| crystal | symmetry | system | expt. | method | remark | result |
|---|---|---|---|---|---|---|
| LaAuAl | P63/mmc | - | - | GGA-PBE | - | lowest ω$_{opt}$(Γ) (< 0 if imaginary) 60.22 cm⁻¹ |
| zinc oxide | - | +1% [11$\bar{2}$0] uniaxial strain | - | DFT-LDA | - | E(ε) − E(0) 0.408 meV atom⁻¹; axial stress under uniaxial loading (tensile positive) 1.155 GPa |
| CdHg6Se3Te4 | R3m | - | - | GGA-PBEsol | - | formation energy per atom -0.19 eV per atom |
| titanium orthosilicate | No. 113 | - | - | SevenNet-0 (machine-learned potential) | - | volume 9.3 Å^3/atom |
| Pb$_6$Se$_5$Te | No. 156 | - | - | SevenNet-0 (machine-learned potential) | - | elastic stiffness c44 6.72 GPa; ν (Hill average) 0.422 |
| GaAl$_2$As$_3$ (gallium aluminum arsenide) | No. 156 | - | - | GGA-PBEsol | - | volume 23.0 Å^3/atom |
| Cs$_2$SnBr$_3$I$_3$ | No. 160 | - | - | GGA-PBEsol | - | electron effective mass m* 0.21 m0 |
| MgSn$_3$O$_4$ (magnesium tin oxide) | No. 99 | - | - | SCAN | - | electron effective mass m* 0.48 m0 |
| intermetallic YAlPb | No. 63 | - | - | SevenNet-l3i5 (machine-learned potential) | doubtful: it relaxed to a cell whose proportions differ from the given one's by over 8% | volume 25.7 Å^3/atom |
| rutile titanium dioxide | No. 136 | - | volume 10.41 Å³/atom (diffraction) | GGA-PBEsol | - | volume 10.4 Å^3/atom |
| Cu$_3$AuCl$_4$ (copper gold chloride) | No. 139 | - | - | PET-OMat-S (machine-learned potential) | - | formation energy per atom -0.24 eV per atom |
| ordered Ga$_{0.75}$Al$_{0.25}$P | No. 8 | under biaxial strain of -1.5% in the (001) plane | - | GGA-PBE | - | calculated band gap 1.36 eV |
| NaCl-type yttrium arsenide | - | - | - | GGA-PBE | - | mean density of states in a window of roughly ±0.2 eV centred on E$_F$ 0.111 states/eV per atom; G$_{VRH}$ 50.93 GPa; isotropic Young's modulus in the Voigt–Reuss–Hill (VRH) scheme 125.0 GPa; elastic stiffness c11 179.2 GPa; elastic stiffness c12 25.00 GPa; elastic stiffness c44 38.35 GPa |
| AlBP2 | - | sheet | - | revPBE+D3(BJ) | - | IP 5.10 eV |
| HfGeO4 | I41md | - | - | r²SCAN | - | calculated band gap 2.71 eV |
| La5Pb3 | P63/mcm | - | formation enthalpy -575.7 kJ/mol, or -0.7458 eV/atom (direct isoperibol calorimetry) | GGA-PBE | - | formation energy per atom -0.57 eV per atom |
| manganese aluminum boride MAB phase | No. 65 | nonmagnetic calculation | - | r²SCAN | - | mean density of states in a window of roughly ±0.4 eV centred on E$_F$ 0.465 states/eV per atom |
| ordered GeS$_{0.25}$Te$_{0.75}$ | No. 6 | (001) plane strained biaxially by +2.25%, remaining dimensions unchanged | - | HSE06@PBE | - | calculated band gap 0.80 eV |
| BeBr2 | Ibam | -3.6% uniaxial strain along [001] | - | PBE+D3(BJ) | - | longest Be–neighbour distance in the first coordination sphere 2.180 Å; mean lateral strain ε$_{lat}$ 0.889 % |
| ordered GaP$_{0.4}$As$_{0.6}$ | No. 160 | - | - | GGA-PBEsol | - | volume 21.6 Å^3/atom |
| calcium sulfate | No. 216 | -2% [111] uniaxial strain | unstrained CaSO4 (Cmcm): volume 12.73 Å³/atom (diffraction) | PBEsol+D3(BJ) | - | volume 25.0 Å^3/atom |
| Li2Pb | Fm-3m | - | - | PET-MAD-S 1.6 (machine-learned potential) | - | lowest ω$_{opt}$(Γ) (< 0 if imaginary) 252.9 cm⁻¹ |
| LuYO$_3$ (lutetium yttrium oxide) | No. 156 | - | - | GGA-PBE | - | calculated lowest direct bandgap 4.098 eV |
| Ba$_3$TaTi$_2$O$_9$ (barium tantalum titanium oxide) | No. 65 | +0.5% [001] uniaxial strain | - | SevenNet-l3i5 (machine-learned potential) | - | E(ε) − E(0) 0.214 meV atom⁻¹; axial stress under uniaxial loading (tensile positive) 1.014 GPa |